Computed values

With DD-RSH-CAM with spin-orbit coupling, we obtain for TlIn3Br4 [Amm2, no. 38] a calculated E_gap of 1.8 eV.
With HSE, we obtain for zircon-type HfSiO4 a calculated E_gap of 7.3 eV. Measurements on HfSiO4 (amorphous) find a band gap of 6.0 eV.
Calculations on beta-K2CO3 [C2/c, no. 15] with r²SCAN yield a calculated E_gap of 4.6 eV.
Calculations on KSbS2 [C2/c, no. 15] with HSE yield a calculated E_gap of 2.3 eV. As measured, it has a band gap of 1.67 eV (polycrystal, 300 K, database entry flagged as not calculated).
With r2SCAN+rVV10, we obtain for BaCuSeF [P4/nmm, no. 129] a calculated E_gap of 1.7 eV. Experiment gives it a band gap of 3.0 eV (optical measurement).
Calculations on Mg2V2O7 [C2/m, no. 12] with HSE yield a calculated E_gap of 4.0 eV.
Calculations on Mg2ZnWN4 [Pmn2_1, no. 31] with HSE yield a calculated E_gap of 4.4 eV.
Calculations on PdTeS [Pca2_1, no. 29] with GGA-PBEsol yield a calculated E_gap of 0.0 eV.
Calculations on MgBe2Cl6 [Ccce] with r2SCAN+rVV10 yield a calculated E_gap of 6.1 eV.
With HSE, we obtain for YHTe [P-6m2, no. 187] a calculated E_gap of 2.2 eV.
Calculations on CsPbClF2 [I4mm, no. 107] with HSE yield a calculated E_gap of 4.9 eV.
Calculations on Cs2TeSe2 [Cmc2_1, no. 36] with DD-RSH-CAM with spin-orbit coupling yield a calculated E_gap of 2.1 eV.
Calculations on Ba2NiTiO6 [P-3m1, no. 164] with r2SCAN+rVV10 yield a calculated E_gap of 1.9 eV.
Calculations on La3PbH [Pm-3m, no. 221] with r²SCAN yield a calculated E_gap of 0.0 eV.
With r²SCAN, we obtain for In4Ge5Se4Br2 [R-3m, no. 166] a calculated E_gap of 0.8 eV.
Calculations on ScTe2O5Cl [P-1, no. 2] with DD-r2SCANH with spin-orbit coupling yield a calculated E_gap of 4.5 eV.